{"formula": "CsInVCl6", "sg": "P312", "case": "spins up-down-up-down", "xc": "LDA+U", "largest local spin magnetic moment μ_spin [Bohr magnetons]": 2.376, "total energy difference ΔE relative to the FM-initialised state [meV per V atom]": 0.007}
{"formula": "TlNiScF6", "sg": "P312", "xc": "TPSS", "largest local spin magnetic moment μ_spin [Bohr magnetons]": 1.704}
{"formula": "MnRhAsO", "sg": "No. 59", "case": "+−+− spin arrangement", "xc": "DFT (LDA)", "largest local spin magnetic moment μ_spin [Bohr magnetons]": 2.953}
{"formula": "PdFe2Te4", "sg": "No. 12", "case": "↑↑↓↓ spin order", "xc": "LDA (VWN)", "largest local spin magnetic moment μ_spin [Bohr magnetons]": 0.891, "total energy with respect to the ferromagnetically initialised state [meV per Fe atom]": 23.10}
{"formula": "RbNaNiO2", "sg": "No. 12", "xc": "DFT-r2SCAN", "largest local spin magnetic moment μ_spin [Bohr magnetons]": 1.380}
{"formula": "AuCuFe2O4", "sg": "P-6m2", "xc": "LDA+U", "largest local spin magnetic moment μ_spin [Bohr magnetons]": 4.107}
{"formula": "MnSeO4", "sg": "Cmcm", "case": "-2.25% biaxial strain in the (001) plane, other dimensions held", "xc": "revTPSS", "largest local spin magnetic moment μ_spin [Bohr magnetons]": 4.455, "experiment": "unstrained MnSeO4 (α, NiSO4 type, Cmcm): ordered moment 4.76 μB (for Mn, 5 K, neutron diffraction)"}
{"formula": "C14H24N2NiO15P4", "sg": "C2/c", "case": "at 2 GPa", "xc": "LDA+U", "largest local spin magnetic moment μ_spin [Bohr magnetons]": 1.716}
{"formula": "Cr2CdC", "sg": "Cm", "case": "spins 120° spiral", "xc": "DFT (LDA)", "remark": "doubtful", "largest local spin magnetic moment μ_spin [Bohr magnetons]": 0.001, "energy relative to the ferromagnetically initialized state [meV per Cr atom]": -0.001}
{"formula": "BiNi2GaO6", "sg": "No. 146", "case": "biaxially strained by -2.4% in the (11-20) plane", "xc": "HSEsol", "remark": "doubtful: the cell isn't fully relaxed", "largest local spin magnetic moment μ_spin [Bohr magnetons]": 1.661, "E_strain [meV/atom]": 10.62, "average in-plane stress (tensile positive) [GPa]": -7.207}
{"formula": "PbMn2F6", "sg": "No. 162", "xc": "DSH", "largest local spin magnetic moment μ_spin [Bohr magnetons]": 4.714}
{"formula": "TiMnO3", "sg": "No. 161", "xc": "DFT-PBEsol", "largest local spin magnetic moment μ_spin [Bohr magnetons]": 4.068, "experiment": "ordered moment 3.9 μB (for Mn, 2 K, neutron diffraction)"}
{"formula": "MoPO5", "sg": "No. 15", "case": "under an applied pressure of 4 GPa", "xc": "DFT-PBEsol", "largest local spin magnetic moment μ_spin [Bohr magnetons]": 0.827}
{"formula": "CoAl2SeO8", "sg": "Cmmm", "xc": "DFT-HSE06", "largest local spin magnetic moment μ_spin [Bohr magnetons]": 0.854}
{"formula": "RbMnVF6", "sg": "No. 149", "xc": "DFT-r2SCAN", "largest local spin magnetic moment μ_spin [Bohr magnetons]": 4.583}
{"formula": "VCrO2", "sg": "No. 166", "case": "collinear up-up-down state", "xc": "DFT-PBEsol", "largest local spin magnetic moment μ_spin [Bohr magnetons]": 2.942, "energy relative to the ferromagnetically initialized state [meV per Cr atom]": -211.7, "density of electronic states g(E) within roughly 0.4 eV on either side of the Fermi level [states/eV per atom]": 0.751, "spin polarization near EF [%]": 4.99}
{"formula": "FeGe2SeTe2", "sg": "No. 71", "xc": "DFT-HSE06", "remark": "not the ground state", "largest local spin magnetic moment μ_spin [Bohr magnetons]": 3.544}
{"formula": "antifluorite K2ReCl6", "sg": "Fm-3m", "case": "+3% uniaxial strain along [001], other dimensions held", "xc": "TASK", "remark": "not the ground state", "largest local spin magnetic moment μ_spin [Bohr magnetons]": 2.471, "experiment": "unstrained K2ReCl6 (Fm-3m): ordered moment 2.6 μB (for Re, 4.2 K)"}
{"formula": "Ba2CoB2O6", "sg": "No. 166", "xc": "r²SCAN+SOC", "largest local spin magnetic moment μ_spin [Bohr magnetons]": 2.681, "maximum absolute local orbital moment [Bohr magnetons]": 0.470}
{"formula": "CdCoAl4O8", "sg": "No. 216", "case": "in the CoCuAl4O8 lattice", "xc": "DFT-HSE06", "largest local spin magnetic moment μ_spin [Bohr magnetons]": 2.683}
{"formula": "TiV2NbO8", "sg": "No. 10", "case": "under an applied pressure of 7.5 GPa", "xc": "DFT-HSE06", "largest local spin magnetic moment μ_spin [Bohr magnetons]": 1.400}
{"formula": "V4CdO10", "sg": "No. 38", "xc": "DFT-HSE06", "largest local spin magnetic moment μ_spin [Bohr magnetons]": 0.776}
{"formula": "BaEuCu2Se2F2", "sg": "P4mm", "xc": "mBEEF", "largest local spin magnetic moment μ_spin [Bohr magnetons]": 6.745}
{"formula": "perovskite thallium manganese fluoride", "case": "-2% uniaxial deformation along [001]", "xc": "PBEsol+SOC", "largest local spin magnetic moment μ_spin [Bohr magnetons]": 4.471, "maximum absolute local orbital moment [Bohr magnetons]": 0.001, "experiment": "unstrained TlMnF3 (cubic perovskite, Pm-3m): ordered moment 4.9 μB (for Mn, 4.2 K, neutron diffraction)"}